{"compound": "C15 LuRh₂", "space_group": "Fd3̄m, #227", "method": "r2SCAN+D4", "enthalpy of formation [eV per atom]": -0.77}
{"compound": "B20 FeGe", "space_group": "P2₁3, #198", "method": "AM05", "enthalpy of formation [eV per atom]": -0.20}
{"compound": "covellite CuS", "method": "r²SCAN", "enthalpy of formation [eV per atom]": -0.28, "lab value": "formation enthalpy = -53.1 kJ/mol (298 K)"}
{"compound": "tetragonal Au1 Hf2", "space_group": "I4/mmm, #139", "method": "PET-OMATPES (a learned potential that was trained on r2SCAN), at its own relaxed structure and not DFT's", "enthalpy of formation [eV per atom]": -0.47}
{"compound": "B2 YAu", "space_group": "Pm-3m", "method": "HSE06+D3", "enthalpy of formation [eV per atom]": -0.90}
{"compound": "C15 ScIr₂", "method": "LDA", "enthalpy of formation [eV per atom]": -0.74, "lab value": "formation enthalpy = -198.9 kJ/mol (powder, direct synthesis calorimetry)"}
{"compound": "chalcopyrite ZnGeP2", "space_group": "I-42d", "method": "vdW-DF3-opt2", "enthalpy of formation [eV per atom]": -0.22, "lab value": "formation enthalpy = -96.7 kJ/mol, or -0.251 eV/atom"}
{"compound": "trirutile CoTa₂O₆", "method": "r2SCAN+U, corrected for spin-orbit coupling", "enthalpy of formation [eV per atom]": -2.81}